zircon-type hafnium orthosilicate, temperature: 300 by PBEsol -> c-axis lattice thermal conductivity at room temperature (BTE, PBEsol) 20.92 W/(m·K); vs experiment: thermal conductivity 13.3 W/(m K) (polycrystal, 97.6% dense, 303 K, laser flash and hot disk)
chalcopyrite zinc tin diphosphide [I-42d], temperature: 300 by PBEsol -> c-axis lattice thermal conductivity at room temperature (BTE, PBEsol) 40.04 W/(m·K); vs experiment: thermal conductivity 4.2 W/(m K) (polycrystal, 300 K, flash thermal diffusivity)
ordered Mg0.75Zn0.25Se [P-43m], temperature: 300 by PBEsol -> c-axis lattice thermal conductivity at room temperature (BTE, PBEsol) 12.44 W/(m·K)
HgCdS2 [Pna21], temperature: 300 by PBEsol -> c-axis lattice thermal conductivity at room temperature (BTE, PBEsol) 1.41 W/(m·K)